- trigonal iron dibromide (space group P-3m1): revPBE (remark: it relaxed far from the starting structure) formation energy -0.4 eV atom⁻¹; vs experiment: formation enthalpy = -246 kJ/mol (at 298 K, from enthalpies of reaction)
- rock-salt BaSe (space group Fm-3m): r2SCAN-L TO phonon wavenumber at the Brillouin zone centre 107 1/cm; vs experiment: zone-centre TO phonon = 100 cm⁻¹
- t-zirconium oxide: HSE06 calculated minimum vertical gap between the valence and conduction bands 5.84 eV; vs experiment: ZrO2 (tetragonal, P42/nmc): smallest direct gap = 5.87 eV (film, nanostructure, 5 nm layers in Al2O3 nanolaminate, Al2O3 absorption subtracted, optical transmission and reflection)
- cubic strontium (space group Fm-3m): HSE06+D3 lattice constant a 5.965 Å; vs experiment: a = 6.085 Å (α, cF4)
- monoclinic tantalum(III) chloride (space group C2/m): B3LYP (remark: it relaxed far from the starting structure) calculated band gap 1.8 eV
- hexagonal Hf5Sn3 (space group P6_3/mcm): r2SCAN formation energy -0.4 eV atom⁻¹
- CaFeSi2O6 (space group C2/c): BEEF-vdW calculated band gap 0.2 eV
- Magnéli phase tetratitanium heptaoxide: revPBE+D3 average volume per atom 10 Å3/atom; vs experiment: volume = 10.57 Å³/atom (diffraction)
- hauerite (MnS2) (space group Pa-3): optB86b-vdW bulk modulus K 148 GPa; vs experiment: bulk modulus = 76 GPa (hauerite, powder, isothermal, static compression)
- B1 caesium fluoride: r2SCANh shear modulus of a randomly oriented polycrystal 10.8 GPa, isotropic Young's modulus 28.6 GPa, orientation-averaged Poisson's ratio 0.319, single-crystal elastic constant C11 51.7 GPa, single-crystal elastic constant C12 13.6 GPa, single-crystal elastic constant C13 13.6 GPa; vs experiment: shear modulus = 9.61 GPa (NaCl structure, polycrystal, 298 K, Voigt-Reuss-Hill average of single-crystal constants, from single-crystal elastic constants), Young's modulus = 25.41 GPa (NaCl structure, polycrystal, 298 K, Voigt-Reuss-Hill average of single-crystal constants, from single-crystal elastic constants), Poisson's ratio = 0.323 (NaCl structure, polycrystal, 298 K, Voigt-Reuss-Hill average of single-crystal constants, from single-crystal elastic constants), C11 = 44.06 GPa (NaCl structure), C12 = 13.8 GPa (NaCl structure)
- spinel cobalt(II) chromite (space group Fd-3m): PBE average volume per atom 10 Å3/atom; vs experiment: volume = 10.34 Å³/atom (diffraction)
- hcp zinc metal: r2SCAN+D4 single-crystal elastic constant C33 74.5 GPa, single-crystal elastic constant C44 50.0 GPa, single-crystal elastic constant C66 77.7 GPa; vs experiment: C33 = 63.5 GPa (single crystal, 300 K), C44 = 38.79 GPa (single crystal, 295 K), C66 = 67 GPa (hcp, single crystal, from (c11-c12)/2)
- SmScO3 (space group Pnma), on the r2SCAN structure: B3LYP (remark: 4f levels left out) calculated band gap 6.5 eV; vs experiment: SmScO3 (Pnma): optical gap = 5.55 eV (from extrapolating the direct absorption edge, at an unstated temperature, by spectroscopic ellipsometry, on a film)
- orthorhombic Cs2ZnSn3Se8 (space group P2_12_12_1): vdW-DF3-opt2 average volume per atom 32 Å3/atom; vs experiment: volume = 32.44 Å³/atom (293 K, diffraction)
- cubic ScAu (space group Pm-3m): vdW-DF3-opt2 lattice constant a 3.372 Å; vs experiment: a = 3.37 Å (diffraction)
- rock-salt LaTe (space group Fm-3m): r2SCAN bulk modulus K 58 GPa; vs experiment: bulk modulus = 55 GPa
- PdCrO2 delafossite: BLYP single-crystal elastic constant C33 423 GPa, single-crystal elastic constant C44 49.6 GPa, single-crystal elastic constant C66 61.6 GPa
- hcp lutecium: vdW-DF3-opt2 Lu spin moment 0.00 μ_B
- BaGd2ZnO5 (space group Pnma): revPBE+D3 optical permittivity ε_opt 4.81
- cubic boron monoarsenide (space group F-43m): r2SCANh (remark: of the electrons alone, at long wavelengths) refractive index 2.99, Δn 0.000; vs experiment: refractive index = 3.04 (zincblende, at 908 nm)
- orthorhombic BaAg2SnS4 (space group I222): PBE0 lattice constant a 6.850 Å, unit cell dimension b 7.281 Å, cell length c 8.215 Å; vs experiment: a = 6.885, b = 7.122, c = 8.136 Å (single crystal, single-crystal X-ray diffraction, on the paper's own axes)
- orthorhombic Ba2SiO4 (space group Pnma): r2SCAN+D4 average volume per atom 16 Å3/atom; vs experiment: volume = 15.84 Å³/atom (diffraction)
- zinc aluminate spinel: HSE06+D3 single-crystal elastic constant C33 315 GPa, single-crystal elastic constant C44 153 GPa, single-crystal elastic constant C66 153 GPa; vs experiment: C44 = 139 GPa (spinel, single crystal, 298 K, Brillouin scattering)
- epsilon-Cu3Sn (space group Cmcm): PBE+D3 lattice constant a 5.447 Å, unit cell dimension b 47.596 Å, cell length c 4.268 Å; vs experiment: a = 5.519, b = 47.768, c = 4.332 Å (293 K, diffraction, on the paper's own axes)
- hexagonal VCo3 (space group P6_3/mmc): revPBE+D3 lattice constant a 4.903 Å, cell length c 11.955 Å; vs experiment: a = 5.032, c = 12.27 Å (diffraction)
- D03 Fe3Ga: r2SCAN Fe spin moment 2.70 μ_B; vs experiment: ordered moment = 1.7 μB (for Fe)
- delta-NaAsSe2: r2SCAN lattice constant a 5.860 Å, unit cell dimension b 24.466 Å, cell length c 11.983 Å; vs experiment: a = 5.83, b = 24.27, c = 11.82 Å (diffraction, on the paper's own axes)
- PbFCl-type bismuthyl bromide: PBE0 average volume per atom 23 Å3/atom; vs experiment: volume = 20.64 Å³/atom (diffraction)
- zinc blende ZnS: revPBE+D3 single-crystal elastic constant C33 103 GPa, single-crystal elastic constant C44 46.0 GPa, single-crystal elastic constant C66 46.0 GPa; vs experiment: C44 = 44.6 GPa (sphalerite, single crystal, 298 K)
- orthorhombic chromium dichloride (space group Pnnm): r2SCAN+U (remark: in its own antiferromagnetic order) total magnetic moment per atom 0.0 μB per atom
- α-trilithium nitride: vdW-DF-cx lattice constant a 3.645 Å, cell length c 3.882 Å; vs experiment: a = 3.665, c = 3.889 Å
- C14 YOs2 (space group P6_3/mmc): vdW-DF3-opt2 formation energy -0.3 eV atom⁻¹; vs experiment: formation enthalpy = -74.4 kJ/mol (powder, direct synthesis calorimetry at 1473 K)